Simulation summary

Crystal, Symmetry, System, experiment, Theory, Remark, Result
orthorhombic neodymium orthoferrite (NdFeO3), #62, (100) surface plane, -, r2SCAN meta-GGA, 4f levels left out, semilocal electron affinity 3.92 eV; semilocal ionisation energy 5.61 eV
triclinic LuMoO4, #2, (11-1) surface plane, -, r2SCAN meta-GGA, -, surface energy 0.7 J/m2
V3MoO6, R3, neutral O vacancy, -, r2SCAN meta-GGA, -, change of the net moment by a vacancy 0.05 μB
cubic NpSn3, #221, -, volume 24.77 Å³/atom (diffraction), r2SCAN meta-GGA, -, volume 26 Å³/atom